vdW-DF3-opt2 run on α-tin selenide (space group Pnma, #62) finished: c33 = 40.0 GPa, c44 = 38.2 GPa, c66 = 14.8 GPa
PET-MAD (a learned potential that was trained on r2SCAN), at its own relaxed structure and not DFT's run on PbCl2-type stannous chloride finished: V/N = 27.7 A^3/atom [experiment: volume 26.49 Å³/atom (diffraction)]